DFT results

1. MoMn₂Al (Fm-3m, cubic): AM05 lowest Γ-point phonon frequency excluding acoustic modes (imaginary reported as negative) 199.0 cm-1
2. KGaH₄ (F-43m, cubic): MACE-MPA-0 (machine-learned potential) mean atomic volume 16.9 Å^3/atom; vs experiment: KGaH4 (Pnma): volume 15.26 Å³/atom (diffraction)
3. NbZrN (P4/nmm, tetragonal): vdW-DF3-opt2 calculated bandgap 0.00 eV
4. AgHg₂BSe₄ (I-4, tetragonal), (001)-plane biaxial strain: -0.8%: MACE-MPA-0 (machine-learned potential) strain-induced change in total energy 0.428 meV per atom, half-trace of the in-plane stress tensor (compression negative) -0.346 GPa
5. Ti₄ZnCoN₂ (Amm2, orthorhombic), +2.4% biaxial strain in (010), no Poisson relaxation: HSE06 DOS within ~0.2 eV of EF 0.414 states/eV per atom, strain-induced change in total energy 18.70 meV per atom, half-trace of the in-plane stress tensor (compression negative) 9.836 GPa
6. V₃Re₂WP₆ (P-31m, trigonal): r2SCAN mean atomic volume 13.6 Å^3/atom
7. NbVFe (Imma, orthorhombic), (010)-plane biaxial strain: -2.4%: PET-OMat-S (machine-learned potential) lowest Γ-point phonon frequency excluding acoustic modes (imaginary reported as negative) 114.2 cm-1
8. ordered AlAs₀.₂Sb₀.₈ (R3m, rhombohedral), pressurized to 3 GPa: HSEsol calculated bandgap 1.26 eV
9. YGe3 (Cmcm), -2% uniaxial strain along [010]: r2SCAN mean atomic volume 20.5 Å^3/atom
10. CaMgAsN3 (P21): r2SCAN mean atomic volume 13.4 Å^3/atom
11. NaRhS₂ (P-3m1, trigonal), uniaxial strain ∥ [11-20]: -1%: r2SCAN ε(0) 11.9
12. Mn₂SnS₄ (Cmmm, orthorhombic), [010], [100] shear strain component = +1.5%: OFR2 calculated Eg^dir 0.855 eV
13. RbMgSb (P4/nmm, tetragonal), pressurized to 1 GPa: r2SCAN dilatation ΔV/V -3.902 %
14. Sb₂S₂Se (R-3m, rhombohedral), pressurized to 3 GPa: HSE06+D3(BJ) mean atomic volume 22.5 Å^3/atom
15. Hf4IrAu (P4/mmm), +2% uniaxial strain along [001]: PBEsol lowest Γ-point phonon frequency excluding acoustic modes (imaginary reported as negative) 64.25 cm-1
16. Ti₃SSe₃Te₂ (P3m1, trigonal): r2SCAN+D3(BJ) ρ 5.300 g/cm3, mean NN distance 2.561 Å, a 3.579 Å, unit-cell edge length c 18.86 Å, average of the 6 shortest interatomic distances from the Ti site 2.598 Å